Compound; Symmetry; System; Theory; Remark; Result; experiment
CoTe; P63/mmc; -; DFT-PBE; -; volume 18 Å³/atom; -
zinc-blende InP; -; -; DFT-PBE; -; "shear modulus (Hill average) 31.43 GPa; Young's modulus (Hill average) 80.22 GPa; elastic constant C11 87.17 GPa; elastic constant C12 46.01 GPa; elastic constant C44 41.75 GPa; Poisson's ratio (Hill average) 0.276"; "shear modulus = 34.3 GPa (isotropic average of measured elastic constants), Young's modulus = 93.8 GPa (zincblende, isotropic polycrystal average), C11 = 102.2 GPa (single crystal, 298 K), C12 = 58 GPa (cubic, single crystal, 298 K), C44 = 46 GPa (single crystal, 298 K), Poisson's ratio = 0.369 (zincblende, 300 K, stress and strain within {111} plane; derived from measured elastic constants, ultrasonic wave velocity)"
ordered Ge0.5Si0.5O2(100) surface; Cmmm; 6.1-Å-thick slab; PET-OMat-S (machine-learned potential); -; surface energy 0.8 J/m2; -
NiPtGeSi; Pm; -; optB88-vdW; -; formation energy -0.4 eV/atom; -
Hf2Ti2NbC5; Imm2; -; SevenNet-0 (machine-learned potential); -; "shear modulus (Hill average) 146.0 GPa; Young's modulus (Hill average) 369.8 GPa; highest zone-centre vibration of the computed cell 663.9 cm⁻¹; Poisson's ratio (Hill average) 0.267; longitudinal speed of sound in a polycrystal 7.221 km/s; transverse speed of sound in a polycrystal 4.075 km/s"; -
C54 TiSi2; Fddd; niobium-on-titanium substitution (Nb_Ti), x_Nb = 8.33%; revTPSS; -; density of states within about 0.4 eV of the Fermi level 0.337 states/eV per atom; -
ZnCuSn6O8; I4mm; -; rev-vdW-DF2; -; magnetic moment 0.0 μB/atom; -
ZrSSe; P3m1; free-standing 2D crystal, 2 ML; GLLB-SC; -; electron effective mass 0.46 m_e; -
TiTaSi4; F222; zirconium-on-titanium substitution (Zr_Ti), sublattice concentration 1/6; DFT-r2SCAN; -; substitution energy 0.2 eV; -
CaZn2Sb2(11-20) surface; P-3m1; 6.6-Å-thick slab; DFT-PBEsol; -; surface energy 0.6 J/m2; -
rutile-type CrO2(100) surface; -; 8.9-Å-thick slab; DFT-PBE; -; "density of states within about 0.2 eV of the Fermi level 0.384 states/eV per atom; spin polarisation near the Fermi level 100 %; largest spin moment on one atom 2.250 μB"; -
PdSe2; Pa-3; (100) surface, 12.4 Å film; DFT (LDA); -; density of states within about 0.2 eV of the Fermi level 0.462 states/eV per atom; -
Ga2SeS; R3m; sheet, 1 layer; DFT (LDA); -; cleavage energy 0.2 J/m2; -
quartz (SiO2); P3221; (0001) face, 5.5-Å-thick slab; HSE06@PBE; -; electron affinity 4.3 eV; SiO2 (amorphous): electron affinity = 0.9 eV (298 K)
Ti2MoSi6(001) surface; C222; 12.9-Å-thick slab; DFT (LDA); -; work function 3.9 eV; -
altaite (PbTe); -; (001) face, 12.9-Å-thick slab; HSEsol; doubtful: the k-points may have missed a band edge, or a crossing of bands; calculated smallest direct gap 1.599 eV; bulk PbTe (rocksalt, Fm-3m): smallest direct gap = 0.32 eV (300 K, direct)
CdBiS2Br(100) surface; C2/m; 19.9-Å-thick slab; MACE-MPA-0+D3(BJ) (machine-learned potential); -; surface energy 0.5 J/m2; -
cubic SrZrO3; Pm-3m; N substituting for O, 4.17% N; DFT-PBE; -; "calculated widest gap near the Fermi level 2.747 eV; calculated gap between filled and empty levels 0.000 eV"; -
InGaAlN3(001) surface; P21; 9.8-Å-thick slab; DFT-PBEsol; -; surface energy 2.0 J/m2; -
KRb3SeS4; R3m; -; MACE-MPA-0 (machine-learned potential); doubtful: the cell and its end members may not have kept one structure; energy of mixing from Rb4SeS4 and K4SeS4 in the P-43m structure 1.686 meV/atom; -
B2 AlRh; Pm-3m; platinum-on-rhodium substitution (Pt_Rh), x_Pt = 6.25%; DFT-r2SCAN; doubtful; density of states within about 0.4 eV of the Fermi level 0.324 states/eV per atom; -
C16 Zr2Rh(101) surface; -; 8.4-Å-thick slab; WC; -; density of states within about 0.2 eV of the Fermi level 1.264 states/eV per atom; -
M'-YTaO4; P2/c; neutral vacancy on the yttrium sublattice (V_Y), supercell size: 24 atoms, reference: pure elements; DFT-PBEsol; -; formation energy 14.9 eV; -
ordered Mg0.2Zn0.8O; C2/m; -; DFT-r2SCAN; -; formation energy -1.8 eV/atom; -